Compound & Space group & System & Method & Remark & Calculated smallest direct gap [eV] & expt. \\
\hline
MgGeO2 & Pm & - & r2SCAN meta-GGA & - & 1.818 & - \\
Janus SnSSe & P3m1 & +1.5% equibiaxial strain in (0001), other strain components zero & GW (G0W0@LDA) & - & 1.544 & - \\
ordered Ge0.75Si0.25 & P63mc & - & PBE0 & - & 1.524 & - \\
SnO2 (stannic oxide) & Pna21 & - & DFT (PBE) & - & 2.157 & SnO2 (rutile, P42/mnm): band gap 3.5 eV \\
GeBi3SbTe7 & P3m1 & at 1 GPa & DFT-LDA & - & 0.298 & - \\
ordered Mg0.375Zn0.625O & Cm & [100] axis strained uniaxially by -1.5% & DFT (PBEsol) & - & 1.472 & - \\
RbAu (rubidium auride) & Pm-3m & - & HSE06 hybrid DFT & - & 1.954 & - \\
titania-II & Pbcn & - & r2SCANh & - & 3.869 & TiO2 (anatase, I41/amd): smallest direct gap 3.5 eV \\
SiO2 & P6222 & - & revPBE & - & 6.075 & SiO2 (P42/mnm): optical gap 8.75 eV (single crystal, 290 K, optical absorption threshold) \\
Lu4C2TeSe & R3m & - & HSE06 hybrid DFT & - & 0.678 & - \\
ordered Sr0.5Ba0.5F2 & P4/mmm & - & DFT (PBE) & - & 6.588 & - \\
PbO (lead monoxide) & Pmn21 & lattice parameters set to SnO values & rev-vdW-DF2 & - & 1.778 & unstrained PbO (P4/nmm): smallest direct gap 2.84 eV (300 K, optical absorption) \\
CdC6 & P6/mmm & - & HSE06 hybrid DFT & doubtful: the k-mesh, or the interpolation on it, may be too coarse & 0.260 & - \\
Sb2S3 (antimony(III) sulfide) & - & 2D sheet & PBE0@PBE & - & 2.557 & - \\
ordered ZnSe0.25S0.75 & P-43m & - & rSCAN & - & 2.412 & - \\
sulvanite-type Cu3TaSe4 & P-43m & +0.8% uniaxial strain along [111] & PBE0 & - & 3.753 & - \\
GeSi2 & Imma & - & HSE06 hybrid DFT & - & 1.557 & - \\
SnBi2Te4 & - & sheet & r2SCAN meta-GGA & - & 1.166 & - \\
cubic rubidium germanium triiodide & - & at 1 GPa & DFT-LDA & - & 0.342 & - \\
ordered Hf0.25Zr0.75Se2 & P-43m & at 1 GPa & DFT-LDA & - & 0.353 & - \\
NaTlO & P63mc & (0001)-plane biaxial strain: +1% & DFT-LDA & - & 1.440 & - \\
h-scandium mononitride & - & - & HSEsol & - & 2.261 & ScN (rock-salt, Fm-3m): smallest direct gap 2.1 eV \\
In2GaAlO6 & Cm & +1.6% uniaxial strain along [010] & HSE06@PBE & - & 3.212 & - \\
ScPb2NbO6 & Pmm2 & -4.5% equibiaxial strain in (010), other strain components zero & B3LYP & - & 3.941 & unstrained ScPb2NbO6 (alloy, Pm-3m): band gap 3.2 eV (optical absorption edge) \\
Ga3AlAs4 & Pmm2 & +2% uniaxial strain along [100] & HSE06@PBE & - & 1.390 & Ga0.75Al0.25As (alloy, F-43m): band gap 1.81 eV (film, 300 K, direct, reflectivity) \\
AgP2 (silver diphosphide) & P21/c & +2% equibiaxial strain in (001), other strain components zero & PBEsol+D3 & - & 0.662 & - \\
Al6Te3SeS2 & - & sheet & HSE06@PBE & - & 2.405 & - \\
YAlN2 & I41/amd & - & LAK & - & 1.841 & - \\
InGaN2 & P-4m2 & +1% uniaxial strain along [100] & HSE06@PBE & - & 1.108 & In0.5Ga0.5N (alloy, wurtzite, P63mc): band gap 1.75 eV (film, 295 K, optical absorption) \\
ilmenite sodium bismuthate(V) & - & - & HSE06@PBE & - & 2.710 & - \\
SnGe2Si2 & Cm & - & HSE06@PBE & - & 1.093 & - \\
tetragonal lanthanum orthovanadate & I41/amd & +2% equibiaxial strain in (100), other strain components zero & PBE+U & - & 3.120 & - \\